Computed values

SbAl₅PAs₅ [Cm, monoclinic] by HSE06@PBE -> computed minimum vertical band gap 1.224 eV
Al₂ScYO₆ [P3̄m1, trigonal], +1.2% (101̄0) biaxial strain by HSE06 -> computed minimum vertical band gap 5.891 eV
Pb₂NaCsI₆ [P4/mmm, tetragonal] by PBE0 -> computed minimum vertical band gap 2.596 eV
HfAl₂BaO₆ [P4/mmm, tetragonal], under an applied pressure of 20 GPa by HSE06@PBE -> computed minimum vertical band gap 4.444 eV
CaH₁₂O₆I₂ [P321, trigonal] by HSE06 -> computed minimum vertical band gap 4.539 eV
Li2TeO4 [Cmcm] by HSE06@PBE -> computed minimum vertical band gap 3.845 eV
ZnMgO₂ [R3̄m, rhombohedral], uniaxial strain ε = +3% along [112̄0] by PBEsol -> computed minimum vertical band gap 2.055 eV [observed: ZnMgO2 (alloy, P63mc): band gap = 4.5 eV (film)]
SnCdMgGeO₆ [R3, rhombohedral], uniaxial strain ε = -1% along [11̄00] by RPBE -> computed minimum vertical band gap 1.745 eV